DFT results

Co8Cu (space group I4/mmm), (001) surface, 5.2 Å film
functional: SevenNet-l3i5 (machine-learned potential)
surface energy per unit area: 2.47 J m-2

Sc5AsTe5 (space group C2/m), neutral Te-on-Sc antisite (site 1 of 3), 33-atom cell
functional: PBEsol
density of electronic states g(E) within roughly 0.4 eV on either side of the Fermi level: 0.334 states/eV per atom

Ga13CN (space group R3m, rhombohedral)
functional: PBEsol
volume: 19.1 Å^3/atom

ZnCdSSe (space group P-4m2, tetragonal), substitutional Hg impurity at the Zn site (Hg_{Zn}) (next to 4 S), on 1 of 8 sublattice sites
functional: GW (G₀W₀@HSE06)
theoretical largest gap near EF: 2.081 eV
theoretical ε(lowest unoccupied) − ε(highest occupied): 2.081 eV
lab value: Cd0.5Zn0.5S0.5Se0.5 (wurtzite, P63mc): band gap 2.45 eV (film, 300 K, optical transmission)

Cu4Ag5 (space group R3, rhombohedral)
functional: rMS-RPBEl
remark: doubtful: it includes the strain energy of another functional's geometry
formation energy: 0.10 eV per atom

Zn5Pd4Hf (space group P4/mmm, tetragonal)
functional: WC
remark: doubtful: it includes the strain energy of another functional's geometry
formation energy: -0.48 eV per atom

Al2Ga3InN6(100) slab (space group C2, monoclinic), d_slab = 4.8 Å
functional: r²SCAN
E_vac − E_VBM: 5.74 eV

Pd13Te3 (space group Fd-3m, cubic), substitutional In impurity at the Pd site (In_{Pd}) (next to 10 Pd and 4 Te), on 1 of 26 sublattice sites
functional: r²SCAN
lattice parameter a: 12.87 Å
doped-site bond distance d_avg, averaged over the 14 nearest neighbours: 2.994 Å
volume change per atom: 2.017 %

PtSe2Br2, neutral missing Br atom (v_{Br}) in a sheet, 20-site supercell, all Δμ = 0 relative to the elemental phases
functional: PBEsol
energy of formation: 1.53 eV

GaNiLa2Si2(010) slab (space group Imm2, orthorhombic), d_slab = 4.2 Å
functional: PBEsol
average nearest-neighbor distance: 2.476 Å
geometric slab thickness excluding atomic radii: 3.112 Å
minimum atomic pair distance r_min: 2.225 Å

ZnRh2Ge(110) slab (space group P4/mmm, tetragonal), d_slab = 4.2 Å
functional: BEEF-vdW
E_vac − EF: 4.91 eV

ZnCd5Te6 (space group I222, orthorhombic), substitutional Se impurity at the Te site (Se_{Te}) (next to 3 Cd and 1 Zn), on 1 of 12 sublattice sites
functional: r²SCAN
remark: doubtful: it includes the strain energy of another functional's geometry
energy of substitution: -0.31 eV